First-principles data

[HSE12s] Sb2SeTe2 (P2_1/m), two-dimensional crystal, 1 layer: calculated lowest direct bandgap = 1.253 eV; vs lab value: bulk Sb2SeTe2 (alloy, R-3m): band gap 0.24 eV (300 K, infrared transmission)
[rev-vdW-DF2] AuGaTe2 (Ibam), sheet, 1 layer: calculated lowest direct bandgap = 1.083 eV
[HLE16] (010) ordered Cd0.8Hg0.2S0.6Se0.4 surface (R3m), 6.3 Å film: calculated lowest direct bandgap = 2.354 eV
[HSE06@PBE] (100) orthorhombic NaBF4 surface, 6.8 Å film: calculated lowest direct bandgap = 10.18 eV
[HISS] Li2ZnSiS4 (I-4), (100) surface, 13.8 Å film: calculated lowest direct bandgap = 4.634 eV
[DFT-HSE06] KInSbH (R3m): calculated lowest direct bandgap = 1.438 eV
[r2SCAN+rVV10] ordered SnS0.5Se0.5 (Pmc2_1), two-dimensional crystal, 2 layers: calculated lowest direct bandgap = 1.535 eV
[DFT-HSE06] Cd3HgS2Se2 (R3m), (11-20) surface, 8.4 Å film: calculated lowest direct bandgap = 2.100 eV
[r2SCAN+D3(BJ)-ATM] (010) AgGaS2 surface (Pna2_1), 4.0 Å film: calculated lowest direct bandgap = 2.964 eV; vs lab value: AgGaS2 (Pna21): band gap 2.7 eV (nanostructure, 295 K, optical absorption)
[DFT-HSE06] (101) Hg2SiS4 surface (I-42m), 15.1 Å film: calculated lowest direct bandgap = 2.846 eV
[DFT-HSE06] Al5AsSb4 (Imm2), (100) surface, 4.3 Å film: calculated lowest direct bandgap = 2.172 eV
[HSE06+D3(BJ)] TiGeTe6 (C2/m), two-dimensional crystal, 2 layers: calculated lowest direct bandgap = 0.730 eV, hole effective mass (harmonic mean over directions) = 0.222 mₑ
[HISS] (10-11) HfAuN surface (R-3m), 12.1 Å film (remark: doubtful: the cells may differ in a second way, such as a distortion that only some of them made, so their differences needn't come from the stated change): calculated lowest direct bandgap = 0.677 eV
[DFT-HSE06] (001) BaCu2HfSe4 surface (I222), 8.5 Å film: calculated lowest direct bandgap = 3.058 eV
[HSE06+D3(BJ)] ordered WS1.4Se0.6 (Cm), two-dimensional crystal, 2 layers: calculated lowest direct bandgap = 2.126 eV, hole effective mass (harmonic mean over directions) = 0.928 mₑ; vs lab value: WS1.4Se0.6 (alloy, P63/mmc): optical gap 1.81 eV (1 layer, micro-photoluminescence peak)
[N12-SX] Hg2Zn3Se3Te2 (Cm): calculated lowest direct bandgap = 0.783 eV
[HISS] (100) ordered In0.4Al0.6N surface (C2), 3.6 Å film: calculated lowest direct bandgap = 1.143 eV
[DFT-r2SCAN] (110) Cs2Ga2As2O surface (C2/m), 11.4 Å film: calculated lowest direct bandgap = 1.673 eV
[DFT (LDA)] ordered Mg0.5Cd0.25Zn0.25S (Cm): calculated lowest direct bandgap = 1.897 eV
[DFT (LDA)] (110) Ga2SnTe surface (I-42d), 8.7 Å film: calculated lowest direct bandgap = 0.707 eV
[GW (G0W0 from r2SCAN)] ordered Zr0.5Ti0.5O2 (P-42_1m): calculated lowest direct bandgap = 4.074 eV; vs lab value: Zr0.5Ti0.5O2 (alloy, Pbcn): band gap 3.65 eV (diffuse reflectance at room temperature)
[DFT-HSE06] YCuO3 (Pbcm): calculated lowest direct bandgap = 2.922 eV
[HSE12] (001) ordered Ge0.25Si0.75 surface (Pmmn), 10.9 Å film, hydrogen-capped: calculated lowest direct bandgap = 2.064 eV
[DFT (LDA)] (110) ordered Ba0.5Ca1.5Ge surface (Pmc2_1), 8.6 Å film (remark: doubtful: the gap is so narrow that the bands may be crossed or inverted): calculated lowest direct bandgap = 0.115 eV